ordered Sn0.25Ge0.75Te in Pm, -2% biaxial strain in the (001) plane / rev-vdW-DF2 / length of lattice vector a: 4.485 Å / b lattice parameter: 4.181 Å / unit cell dimension c: 11.97 Å / crystal density: 6.271 g/cm^3 / nearest-neighbor distance averaged over all atoms: 2.815 Å / d_min(Sn–first shell): 2.991 Å
L10 TiGa in P4/mmm, at 3 GPa / PBEsol / mean density of states in a window of roughly ±0.2 eV centred on EF: 0.715 states/eV per atom / mean carrier speed at the Fermi energy: 4.183 10⁵ m/s
BaSrZr2O6 in P4/mmm / PBE0@PBE / theoretical lowest direct band-gap energy E_dir: 5.910 eV
O8Si3Zr in Fmm2, +3% biaxial strain in the (100) plane / HSE06@PBE / theoretical lowest direct band-gap energy E_dir: 6.167 eV
AlB2-type B2V / LDA / volume: 8 A^3/atom; vs expt.: volume = 7.82 Å³/atom (diffraction)
rutile NiF2 in P42/mnm / CHGNet 0.3.0 (machine-learned potential) / volume: 12 A^3/atom; vs expt.: volume = 11.11 Å³/atom (diffraction)
CoTiF6 in Fm-3m, -1.5% biaxial strain in the (001) plane / HSE06 (remark: not the ground state) / largest atomic spin magnetic moment: 2.623 μB
CdGeTe4Tl2 in I-42m / r2SCAN (remark: without LO-TO splitting) / top zone-centre optical mode: 221 cm-1
Zr2CN in P3m1 / LAK / mean density of states in a window of roughly ±0.4 eV centred on EF: 0.235 states/eV per atom
ordered SnZr0.5Ti0.5O3 in Pmm2 / PBE / crystal density: 5.630 g/cm^3 / nearest-neighbor distance averaged over all atoms: 1.998 Å / length of lattice vector a: 3.995 Å / b lattice parameter: 5.785 Å / unit cell dimension c: 6.030 Å / avg. 1NN shell distance (Sn site): 2.409 Å
CoFeNiPd in Pmmm / r2SCAN / magnetization M: 1.5 μB per atom; vs expt.: Fe0.25Co0.25Ni0.25Pd0.25 (alloy, Fm-3m): saturation moment per atom = 1.458 μB (50 K, isothermal magnetization curve)
CoHfSi2 in Immm / PBE / length of lattice vector a: 5.123 Å / b lattice parameter: 7.687 Å / unit cell dimension c: 17.04 Å
Sn5Se2Te3 in R-3m, -2.4% uniaxial strain along [0001] / LDA / energy relative to the unstrained structure: 2.454 meV per atom / stress along the uniaxial loading direction (positive for tension): -1.113 GPa
Pb2Sn2S3Se in Pm, +3% shear strain between [010] and [100] / PBEsol / nearest-neighbor distance averaged over all atoms: 2.855 Å / d_min(Sn–first shell): 2.785 Å / d_max from Sn to its first coordination shell: 3.028 Å
MoSSe in P-6m2 / HSE06@PBE / theoretical Eg: 1.2 eV; vs expt.: MoSSe (P3m1): optical gap = 1.68 eV (film, 1 layer, photoluminescence)
Na2Si2O5 in P4/mmm, -1% biaxial strain in the (100) plane / r2SCAN / energy relative to the unstrained structure: 0.133 meV per atom / mean in-plane normal stress in the tension-positive convention: -0.484 GPa